Crystal, Symmetry, Case, Method, Remark, Result, lab value
tetragonal Ti₂CaBaO₆, P4/mmm, -, HSE, -, calculated least direct gap 3.40 eV; calculated band gap with spin-orbit coupling 3.30 eV; density 5.12 g/cm³; energy above competing phases 45 meV/atom, -
tetragonal Zn₂HgMgS₄, I4̄2m, "temperature: 300, mass of: Hg, mass: 65.4", "Boltzmann equation in the hybrid HSE06, with Hg's mass set to 65.4", -, "share of the lattice thermal conductivity that is tunnelling between modes at 300 K by the Boltzmann equation in HSE06, with one element's mass changed 2.00 %; share of the heat-carrying phonons' scattering that is by four-phonon collisions at 300 K by the Boltzmann equation in HSE06, with one element's mass changed 18.0 %; free path beyond which half of the heat is carried at 300 K by the Boltzmann equation in HSE06, with one element's mass changed 155.8 nm; lattice thermal conductivity along a at 300 K by the Boltzmann equation in HSE06, with one element's mass changed 7.88 W/(m K); lattice thermal conductivity along b at 300 K by the Boltzmann equation in HSE06, with one element's mass changed 7.88 W/(m K); lattice thermal conductivity along c at 300 K by the Boltzmann equation in HSE06, with one element's mass changed 6.77 W/(m K)", -
cubic Al₃Ge, Pm3̄m, -, r²SCAN with the coupling to phonons, -, "Sommerfeld coefficient γ in r2SCAN, with any correction for spin-orbit coupling 7.35 mJ/(mol K²)", -
CaPt5, P6/mmm, -, r²SCAN, -, volume 18 Å³ per atom, -
ScVO2(SeO3)2, P21/c, -, "AMSET without the carriers' screening of phonons (r²SCAN's bands fitted to HSE06's, with spin-orbit coupling)", -, Seebeck coefficient with 10¹⁹ electrons per cm³ at 900 K by AMSET -582 μV/K; rate at which polar phonons scatter electrons in the pure crystal at 900 K 414.4 per ps; share of polar phonons in the pure crystal's scattering of electrons at 900 K 60 %, -
trigonal Ti₃Mg₂O₈, P31c, -, a fit to the RPA's screening (on r²SCAN's bands), -, inverse range of the screening 1.40 Å⁻¹, -
orthorhombic NaSCN (sodium sulfocyanate), Pnma, -, r²SCAN, -, density 1.79 g/cm³; energy above competing phases 60 meV/atom; cohesive energy 4.56 eV/atom, density = 1.73 g/cm³
α-strontium metagermanate, -, -, r²SCAN, -, energy of formation -2.5 eV per atom, -
triclinic ZrBiO₄, P1̄, -, r²SCAN, -, bulk modulus 116 GPa, -
Zr3C2S, P63/mmc, -, "r²SCAN, for the best-conducting or the mean polarisation", above a zero of ε1 at 2.27 eV that is too damped to count, energy of the lowest plasmon for the best-conducting or the mean polarisation 20.42 eV, -
rhombohedral Co₁₂Mn₅Y₂, R3̄m, -, "r²SCAN, for the best-conducting or the mean polarisation", -, energy of the lowest plasmon for the best-conducting or the mean polarisation 8.52 eV, -
orthorhombic ZnGeN2, Pna21, -, r²SCAN+rVV10, -, shear modulus 103 GPa; Young's modulus 262 GPa, -
orthorhombic Hg₄Te₃S, Pmn2₁, -, r²SCAN+rVV10, -, volume 32 Å³ per atom, -
Sr3GeO5, I4cm, -, r²SCAN+rVV10, -, net moment 0.0 μB per atom, -
monoclinic MgNaBO₃, C2/c, -, strained cells' stresses (r²SCAN+rVV10), -, "longitudinal modulus, as AMSET was given it 165 GPa", -
monoclinic Ti₃Pb₂O₈, C2/m, -, "r²SCAN with independent particles and HSE06's gap, at 589 nm", -, "birefringence at 589 nm, if that lies below the direct gap 0.119; refractive index at 589 nm, if that lies below the direct gap 2.34", -
BiTe, P-3m1, start: r²SCAN, G₀W₀@r²SCAN, -, lifetime of electrons at 2 eV by G0W0 19.4 fs; inelastic mean free path of electrons at 2 eV by G0W0 11.9 nm; lifetime of holes at 2 eV by G0W0 24.7 fs; inelastic mean free path of holes at 2 eV by G0W0 15.4 nm; inelastic mean free path of electrons at 5 eV by G0W0 2.0 nm, -
triclinic NaPTeO₅, P1̄, -, r²SCAN, -, energy of formation -1.9 eV per atom, -
rhombohedral Ti₈O₁₃, R3̄, -, Boltzmann equation in r²SCAN, -, "share of the lattice thermal conductivity that is tunnelling between modes at 300 K by the Boltzmann equation in r2SCAN 26.81 %; ratio of the best direction's lattice thermal conductivity to the worst's at 300 K by the Boltzmann equation in r2SCAN 1.13; lattice thermal conductivity in its worst direction at 300 K by the Boltzmann equation in r2SCAN 2.48 W/(m K); mean width of the phonons, as a share of their frequency, in r2SCAN at 300 K 4.5 %; mean lattice thermal conductivity in r2SCAN at 300 K 2.59 W/(m K)", -
Ti3Mo3B4, Amm2, (113) surface, r²SCAN, -, surface energy 3.2 J/m², -
orthorhombic Sc₂LaO₄, Cmcm, -, r²SCAN, -, volume 13 Å³ per atom, -
monoclinic MoLi₅O₅, C2/m, (010) facet, r²SCAN, -, surface energy 0.7 J/m², -
antiperovskite BiCa₃N, Pm3̄m, -, HSE, -, lattice thermal conductivity along a at 300 K by the Boltzmann equation in HSE06 5.24 W/(m K); lattice thermal conductivity along b at 300 K by the Boltzmann equation in HSE06 5.24 W/(m K); lattice thermal conductivity along c at 300 K by the Boltzmann equation in HSE06 5.24 W/(m K); free path beyond which half of the heat is carried at 300 K by the Boltzmann equation in HSE06 11.2 nm; mean lattice thermal conductivity with one isotope of each element at 300 K by the Boltzmann equation in HSE06 5.30 W/(m K); share of the heat-carrying phonons' scattering that is by four-phonon collisions at 300 K by the Boltzmann equation in HSE06 7.3 %, -
SrIrIn4, Pmma, (001) surface, r²SCAN, -, surface energy 0.8 J/m², -
half-Heusler PdMgSb, -, -, "r²SCAN, with independent particles", -, film's extinction coefficient k at 365 nm 2.09; film's refractive index n at 365 nm 3.53, -
tetragonal Ta₅Ge₃, I4/mcm, (211) facet, r²SCAN, -, work function 4.3 eV, -
trigonal CdMg₅S₆, P31m, "temperature: 600, bands: hse06, doping: 21", "Boltzmann transport at a constant relaxation time (r²SCAN's bands fitted to HSE06's, with spin-orbit coupling)", -, peak power factor with electrons at 600 K for 10 fs 5.8 μW/(cm K²); peak power factor with electrons at 600 K for 10 fs along the best axis 5.9 μW/(cm K²); ratio of the best axis's peak power factor with electrons at 600 K to the worst axis's at that doping 1.0; Seebeck coefficient with 10²¹ holes per cm³ at 600 K from the bands alone 166.4 μV/K; conductivity mass with 10²¹ holes per cm³ at 600 K 2.38 mₑ; complexity factor with 10²¹ holes per cm³ at 600 K 1.8, -
rhombohedral BiRbS₂, R3̄m, (101̄4) facet, r²SCAN+rVV10, -, ionization potential 4.6 eV, -
NaCdPO4, Pnma, -, r²SCAN, -, volume 13 Å³ per atom, NaCdPO4 (Pna21): volume = 12.71 Å³/atom (diffraction)
orthorhombic SnMnCdO₄, Imma, -, r²SCAN+U, -, largest atomic moment 4.23 μB; magnetisation 0.00 T; size of the spin polarisation at Fermi level 0.00 %; lead of parallel spins over the best other order -7 meV per magnetic atom, -
monoclinic Ca₃SrO₄, C2/m, -, r²SCAN+U, -, energy of formation -3.2 eV per atom, -
monoclinic P₂S₃ (diphosphorus trisulfide), P2₁/c, -, HSE06+D3, -, net moment 0.0 μB per atom, -